Q: What does GW (G0W0 from PBE) give for delafossite CuYO₂ in R3̄m ((101̄0)-plane biaxial strain: -2.4%)?
A: The computed minimum direct energy gap is 3.765 eV.

Q: What does HSE06@PBE give for SnZrPb₂O₆ in Pm ((001)-plane biaxial strain: +1.5%)?
A: The computed minimum direct energy gap is 3.626 eV.

Task: estimate the r²SCAN+D3(BJ)-ATM result for K2CdTiO4 in I-4 (+2.25% shear strain between [001] and [110]).
Answer: computed minimum direct energy gap 3.999 eV

Task: estimate the HSEsol result for C2H8MgN2O4S2 in P21/c (at 8 GPa).
Answer: computed minimum direct energy gap 4.930 eV

Task: estimate the DFT-HSE06 result for YbRbBr₃ in Pm3̄m (remark: 4f levels left out).
Answer: computed minimum direct energy gap 5.537 eV, Voigt–Reuss–Hill shear modulus 12.15 GPa, E_VRH 30.94 GPa, elastic stiffness coefficient c11 52.38 GPa, elastic stiffness coefficient c12 7.87 GPa and elastic stiffness coefficient c44 7.91 GPa

Task: estimate the DFT-HSE06 result for Zn₇MgS₅Se₃ in P3m1.
Answer: computed minimum direct energy gap 2.700 eV

Q: What does DFT-HSE06 give for SrB₂PtO₆ in R3̄ ((0001)-plane biaxial strain: -2.4%)?
A: The computed minimum direct energy gap is 4.441 eV, the hole effective mass mh* harmonically averaged over directions is 2.236 mₑ, the strain energy is 10.62 meV/atom and the mean biaxial stress (tension positive) is -5.939 GPa.

Task: estimate the DFT-HSE06 result for wolframite-type indium tantalate.
Answer: computed minimum direct energy gap 5.491 eV

Q: What does DFT-r2SCAN give for cubic perovskite barium titanate ([001]–[110] shear strain: +4.5%)?
A: The computed minimum direct energy gap is 2.071 eV.
As measured, unstrained BaTiO3 (Pm-3m) has a band gap of 3.41 eV (thermal gap from high-temperature equilibrium conductivity (above 600 C), conductivity minimum vs PO2).

Task: estimate the DFT-HSE06 result for TiZrSrBaO₆ in F4̄3m.
Answer: computed minimum direct energy gap 3.881 eV

Task: estimate the MN12-SX result for C₃H₉ClGe in P2₁/m (at 4 gigapascals).
Answer: computed minimum direct energy gap 6.720 eV

Task: estimate the HSEsol result for CsO₂I in C2/c.
Answer: computed minimum direct energy gap 2.961 eV and median optical excitation energy 8.784 eV

Q: What does r²SCAN0 give for WY₆S₁₂ in R3̄?
A: The computed minimum direct energy gap is 2.261 eV.

Task: estimate the PBEsol+D3(BJ) result for Cu₂Rb₂STe in Amm2 (under uniaxial strain of -3% in the [010] direction).
Answer: computed minimum direct energy gap 1.465 eV

Task: estimate the HSEsol result for AgYBa₂O₄ in P4/mmm (at 5 gigapascals).
Answer: computed minimum direct energy gap 3.161 eV

Q: What does DD-r²SCANH give for TaLaSr₂O₆ in R3̄?
A: The computed minimum direct energy gap is 6.318 eV.

Q: What does HSE06+D3(BJ) give for C₈H₅ClP₄ in P1̄?
A: The computed minimum direct energy gap is 2.060 eV.

Task: estimate the r²SCAN+D3(BJ)-ATM result for C₁₃H₁₆Ru in P1̄ (at 4 gigapascals).
Answer: computed minimum direct energy gap 3.443 eV

Task: estimate the DFT-HSE06 result for GaIrSrO₆ in P312 (remark: doubtful).
Answer: computed minimum direct energy gap 0.888 eV

Task: estimate the PBE0 result for AgScSrTe₃ in C2/m.
Answer: computed minimum direct energy gap 1.736 eV

Task: estimate the DFT-HSE06 result for Zr₃Sr₄O₁₀ in I4/mmm (under uniaxial strain of +1% in the [100] direction).
Answer: computed minimum direct energy gap 5.091 eV, strain energy 1.120 meV/atom and uniaxial normal stress (compression negative) 2.617 GPa

Task: estimate the DFT-HSE06 result for ZnNa₂F₄ in I4/mmm.
Answer: computed minimum direct energy gap 7.379 eV and hole effective mass mh* harmonically averaged over directions 1.173 mₑ

Q: What does MVS give for molybdenum trioxide-II (under uniaxial strain of +1.5% in the [100] direction)?
A: The computed minimum direct energy gap is 3.430 eV.
Experimentally, MoO3 (orthorhombic alpha-MoO3, Pnma) has a smallest direct gap of 3.2 eV (nanostructure, diffuse reflectance spectroscopy).

Q: What does HSE06+D3(BJ) give for Nb₃TeI₇ in P3m1 (under uniaxial strain of +1.6% in the [112̄0] direction)?
A: The computed minimum direct energy gap is 1.191 eV.

Q: What does TASK give for In4Ga2Se5S in P3m1 (+2.4% uniaxial strain along [1-100])?
A: The computed minimum direct energy gap is 1.463 eV.

Q: What does DD-RSH-CAM give for C₅₂H₃₂N₆ in P1̄?
A: The computed minimum direct energy gap is 3.628 eV.

Q: What does DFT-HSE06 give for TaLaBa₂O₆ in R3̄ (under uniaxial strain of +0.75% in the [11̄00] direction)?
A: The computed minimum direct energy gap is 5.204 eV, the strain energy is -0.478 meV/atom and the uniaxial normal stress (compression negative) is 0.615 GPa.

Task: estimate the DFT-HSE06 result for ordered InP₀.₈₇₅Sb₀.₁₂₅ in P4̄m2.
Answer: computed minimum direct energy gap 1.028 eV and hole effective mass mh* harmonically averaged over directions 0.169 mₑ

Task: estimate the MS0 result for tritin tetroxide (Sn₃O₄) in P2₁/c.
Answer: computed minimum direct energy gap 2.233 eV

Q: What does DFT-PBEsol give for Ti₂Ca₃O₇ in Cmc2₁ ((001)-plane biaxial strain: +1.5%)?
A: The computed minimum direct energy gap is 2.497 eV.
When unstrained Ti2Ca3O7 (Cmc21) is measured, the band gap is 3.94 eV (single crystal, 300 K, optical absorption).

Q: What does DFT-PBEsol give for ScCs₂Br₅ in P4/mmm (fixed Cs₂ScCl₅ cell)?
A: The computed minimum direct energy gap is 2.600 eV.

Q: What does DD-RSH-CAM give for CaNaSbCl₆ in P312?
A: The computed minimum direct energy gap is 5.351 eV.